DFT results

With HSE06, we obtain for HgCdSe2 [P3m1] (at 1 GPa) a calculated smallest direct gap of 0.234 eV.
With GW (G₀W₀@PBEsol), we obtain for vacancy-ordered double perovskite K₂PtBr₆ [Fm-3m, cubic] a calculated band gap of 3.05 eV.
Calculations on VNb₂CN₂ [C2, monoclinic] with rSCAN yield a density of states within about 0.2 eV of the Fermi level of 0.507 states/eV per atom.
With PBE+D3(BJ), we obtain for Mo₂TeS₃ [Cm, monoclinic] (+2% uniaxial strain along [001]) a lattice constant a of 25.83 Å, a lattice constant b of 3.219 Å, a lattice constant c of 5.671 Å, a density of 5.990 g/cm³, a mean distance to the nearest neighbour of 2.456 Å and a shortest distance from Te to its first shell of neighbours of 2.702 Å.
Calculations on HfNbNi₂ [P4/mmm, tetragonal] (at 6 GPa) with PBEsol yield a lowest optical phonon at the zone centre (negative if imaginary) of 108.4 cm⁻¹.
With PBE, we obtain for VW4Si10 [I4/mmm] (at 8 GPa) a density of states within about 0.4 eV of the Fermi level of 0.203 states/eV per atom.
With PBE, we obtain for CdZnTe₂ [P3m1, trigonal] a lowest optical phonon at the zone centre (negative if imaginary) of 31.48 cm⁻¹.
With PW91, we obtain for L12 Ni₃Fe an elastic Debye temperature of 491.1 K. In experiments on Ni3Fe (phase not stated), the Debye temperature is 400 K (calorimetric, approximate value, specific heat).
Calculations on ScLu₂AlO₆ [R3, rhombohedral] with SevenNet-0 (machine-learned potential) yield a volume of 11.7 Å³/atom.
Calculations on Pb₃Sn₂Se₂Te₃ [I4mm, tetragonal] (at 4 GPa) with PET-OMat-S (machine-learned potential) yield a volume of 29.9 Å³/atom.
With HSE06, we obtain for an ultrathin sheet of WMoS₂Se₂ a calculated band gap of 2.06 eV.
Calculations on HfZr₂N₃ [P-6m2, hexagonal] with SCAN yield a density of states within about 0.4 eV of the Fermi level of 0.236 states/eV per atom.
Calculations on wurtzite AlSb (-0.75% biaxial strain in the (10-10) plane) with LDA (remark: without LO-TO splitting) yield a top optical phonon of 332 cm-1. Measurements on unstrained AlSb (F-43m) find a highest zone-centre phonon of 319 cm⁻¹ (infrared reststrahlen reflectivity).
With PET-OMat-S (machine-learned potential), we obtain for Ti₂Ru₄NiAl₃ [P4mm, tetragonal] (remark: without LO-TO splitting) a top optical phonon of 369 cm-1.
Calculations on Al₃NPSb [P3m1, trigonal] with PET-MAD-S 1.6 (machine-learned potential) (remark: without LO-TO splitting) yield a top optical phonon of 713 cm-1.
Calculations on Nb₂S₃Se [P3m1, trigonal] with PBE+D3(BJ) yield a lowest optical phonon at the zone centre (negative if imaginary) of 11.28 cm⁻¹.
With GW (G₀W₀@PBE), we obtain for Ti₂Pt₂AlP [R3m, rhombohedral] a calculated smallest direct gap of 0.908 eV.
Calculations on Sc2FeO3S [P-6m2] (spins alternating (10-10) planes) with PBE yield a net moment of 0.00 μB/atom.
Calculations on rocksalt SnP [Fm-3m, cubic] with BLYP (remark: doubtful: it includes the strain energy of another functional's geometry) yield an energy relative to the I4mm structure of 31.24 meV/atom.
With PBE, we obtain for InGa₅P₅As [P3m1, trigonal] (-1% uniaxial strain along [0001]) an energy relative to the unstrained cell of 0.964 meV/atom and a uniaxial stress, positive in tension of -1.389 GPa.
With PBEsol, we obtain for TaVN₂ [P-6, hexagonal] (+1.5% uniaxial strain along [1-100]) a density of states within about 0.4 eV of the Fermi level of 0.313 states/eV per atom, an energy relative to the unstrained cell of 2.675 meV/atom and a uniaxial stress, positive in tension of 5.878 GPa.
With PBE+D3(BJ), we obtain for In₃TeSeS [Cm, monoclinic] (+1% biaxial strain in the (100) plane) a lattice constant a of 20.44 Å, a lattice constant b of 4.121 Å, a lattice constant c of 9.963 Å, a density of 5.182 g/cm³, a mean distance to the nearest neighbour of 2.648 Å and a shortest distance from S to its first shell of neighbours of 2.541 Å.
With MS2, we obtain for InAlN₂ [R3m, rhombohedral] a mean electron mass of 0.13 m_e.
With HSEsol, we obtain for CsLiMoS₄ [F-43m, cubic] a calculated band gap of 2.31 eV.